* monoclinic silver cobalt fluoride AgCoF₄ in #10, Ni replacing Co, 1 out of 4: HSE06 (remark: doubtful: it includes the strain energy of another functional's geometry) substitution energy 1.3 eV
* rhombohedral Ca₂Rh₃Al intermetallic in #166, neutral Rh-on-Al antisite, 24 atoms per supercell, pure elements as reference: SOGGA (remark: doubtful: it includes the strain energy of another functional's geometry) formation energy 1.5 eV
* NbW2Mo8 in C2/m: PET-OMat-S (machine-learned potential) volume 16 Å³/atom
* (001)-oriented orthorhombic Nb₃CN₂ surface in #71, d_slab = 9.4 Å: PBEsol density of states within about 0.2 eV of the Fermi level 0.481 states/eV per atom
* AlB2-type yttrium diboride in #191, Sr replacing Y, 1 out of 8: PBEsol density of states within about 0.4 eV of the Fermi level 0.387 states/eV per atom
* trigonal Au₄In₃Sn₃ intermetallic in #156, Ag replacing Au (site 1 of 4), 1 out of 12: optB88-vdW (remark: doubtful: it includes the strain energy of another functional's geometry) substitution energy 0.5 eV
* tetragonal Co₂AlSiGe₂ in #115: vdW-DF3-opt2 density of states within about 0.4 eV of the Fermi level 0.606 states/eV per atom, energy of mixing from CoSiGe and CoAlGe in the P4/nmm structure -4.042 meV/atom
* rhombohedral scandium chromium sulfide ScCrS₃ in #148, neutral vacant Sc site, 30-atom supercell: r2SCAN net spin moment of the cell 15 μB, largest spin moment on one atom 2.873 μB
* SrIn6Ga2 in P4/mmm, Tl substituting for Ga, 1 in 8: r2SCAN+SOC density of states within about 0.4 eV of the Fermi level 0.406 states/eV per atom
* orthorhombic Al₈N₂P₄SbAs in #42: PET-OMAD-S (machine-learned potential) formation energy -0.5 eV/atom
* orthorhombic cadmium zinc sulfide Cd₂ZnS₃ in #31, neutral vacant Cd site (site 2 of 2), 24-atom supercell: DD-r2SCANH (remark: doubtful: the moment doesn't fit the electron count, so bands are partly filled on this k-mesh) calculated widest gap near the Fermi level 1.776 eV, calculated gap between filled and empty levels 0.000 eV, net spin moment of the cell 1 μB, largest spin moment on one atom 0.277 μB
* tetragonal sodium aluminum selenide NaAlSe₂ in #122: rev-vdW-DF2 hole mass (harmonic mean over directions) 0.582 m_e
* orthorhombic Cd₃Zn₂Se₂Te₃ in #44: PBEsol hole mass (harmonic mean over directions) 0.150 m_e, shear modulus (Hill average) 17.45 GPa, Young's modulus (Hill average) 46.77 GPa, Poisson's ratio (Hill average) 0.340, longitudinal speed of sound in a polycrystal 3.537 km/s
* α-BaCu₂Se₂: PBEsol mean distance to the nearest neighbour 2.582 Å, lattice constant a 9.404 Å, lattice constant b 4.150 Å, lattice constant c 10.65 Å, mean distance from Se to its 4 nearest neighbours 2.479 Å; vs observed: a = 9.575, b = 4.202, c = 10.755 Å (295 K, powder XRD, on the paper's own axes)
* stannite Cu₂CdSnTe₄, N replacing Te, 1 out of 16: r2SCAN lattice constant a 6.151 Å, lattice constant c 12.19 Å, mean distance from the doped site to its 4 nearest neighbours 2.039 Å, change in volume per atom -4.705 %
* tetragonal Co₃PtNi₂ intermetallic in #141: r2SCAN formation energy -0.1 eV/atom
* orthorhombic strontium palladium phosphide SrPdP in #38: HSE06 bulk modulus 79 GPa
* monoclinic ordered HfSe₁.₅Te₀.₅ in #6, neutral interstitial O atom, 24-atom supercell: evGW0@r2SCAN calculated widest gap near the Fermi level 1.181 eV, calculated gap between filled and empty levels 1.181 eV
* (112̄0)-oriented hexagonal Li₂Ba₂SbBi surface in #187, d_slab = 7.4 Å: PET-OMat-S (machine-learned potential) surface energy 0.6 J/m2
* CoNi2Cu2 in P-3m1: r2SCAN+rVV10 (remark: doubtful: it includes the strain energy of another functional's geometry) formation energy 0.0 eV/atom
* tetragonal Ba₂Pb₂Hf₃ZrO₁₂ in #115: DSH calculated band gap 5.2 eV
* TaPd3 in P63/mmc, (0001) surface, 11.5 Å film: EAM (force field) surface energy 1.3 J/m2
* Heusler Mn2VAl in Fm-3m: r2SCAN (remark: doubtful) net magnetic moment 1.1 μB/atom; vs observed: saturation moment per atom 0.4575 μB (polycrystal, 5 K, SQUID VSM magnetisation)
* trigonal tin platinum sulfide SnPtS₄ in #156: rev-vdW-DF2 calculated widest gap near the Fermi level 0.682 eV, calculated gap between filled and empty levels 0.682 eV